Computed values

rhombohedral Br2 Li4 N1 Na1 in R-3m, rhombohedral was studied in r2SCAN, where its formation energy equals -1.14 eV/atom.
Within MACE-MPA-0 (machine-learned potential), Sc8C2TeSeS2 in C2/m is found to have a formation energy of -1.07 eV/atom.
hexagonal Al3 Cu1 Ga2 Y3 in P-62m, hexagonal was studied in vdW-DF2 (remark: doubtful: it includes the strain energy of another functional's geometry), where its formation energy equals -0.54 eV/atom.
Within r2SCAN, monoclinic Ni1 Pd1 Pt2 Zr4 in Pm, monoclinic is found to have a formation energy of -0.89 eV/atom.
Within r2SCAN, tetragonal Mg2 Y1 in I4$_1$/amd, tetragonal is found to have a formation energy of -0.05 eV/atom. In experiments on Mg2 Y1 (P63/mmc), the formation enthalpy is -42.61 kJ/mol (calorimetry).
Within PET-OMat-S+D3(BJ) (machine-learned potential), a sheet of BiSb3S2Te4 in Pm (1 layer) is found to have a formation energy of -0.14 eV/atom.
rhombohedral Co3 Cu4 in R3m, rhombohedral was studied in r2SCAN+rVV10 (remark: doubtful: it includes the strain energy of another functional's geometry), where its formation energy equals 0.07 eV/atom.
A two-dimensional crystal of orthorhombic ordered BiSbS$_{1.5}$Se$_{1.5}$ in Pmc2$_1$, orthorhombic (1 ML) was studied in r2SCAN+D3(BJ), where its formation energy equals -0.26 eV/atom.